Computed values

Compound; Symmetry; Case; observed; Method; Remark; Result
wurtzite AlN; P63mc; -; -; r2SCAN meta-GGA; -; "flatness of the equilibrium crystal shape 1; area fraction of the dominant facet family in the Wulff shape 38 %; weighted surface energy γ̄ (Wulff shape) 2.76 J/m²; ΔEf (5 nm particle) -1.398 eV/atom"
Ta4ZnB; No. 124; -; -; r2SCAN meta-GGA; -; theoretical E_gap 0.00 eV
YCl2; No. 160; -; -; r2SCAN+D4; the magnetic order is undecided; "maximum local magnetic moment 0.33 μB; volume magnetization μ0M 0.15 T; energy by which FM order is favored over the best competing order 0.0 meV per magnetic atom"
rock-salt InP; Fm-3m; (110) surface; InP (F-43m): work function 4.65 eV ((110) face); r2SCAN meta-GGA; -; work function 4.56 eV
Ba3InN; Pm-3m; no spin; -; r2SCAN meta-GGA; -; "crystallographic density Dx 5.17 g/cm3; cohesive energy 3.15 eV/atom; DOS at the Fermi level 1.311 per eV per atom"
Ti3O5; C2/m; -; -; r2SCAN+rVV10; -; "shear modulus 83 GPa; tensile modulus 216 GPa"
TiBe8Sn7As16; I-4; (100) surface; -; r2SCAN meta-GGA; -; surface energy 0.84 J/m²
La5V2O12; No. 5; -; -; r2SCAN+U; -; volume 15.1 A^3/atom
MnNi4Zn3; No. 123; -; -; r2SCAN meta-GGA; -; "shear modulus 47 GPa; tensile modulus 128 GPa"
Zr4MnCu; No. 97; (112) facet; -; r2SCAN meta-GGA; -; work function 3.76 eV
RbLiS2O7; No. 2; -; -; r2SCAN meta-GGA; -; volume 14.0 A^3/atom
SnSi15F64; P-43m; -; -; HSE06 hybrid DFT; -; theoretical E_gap 7.77 eV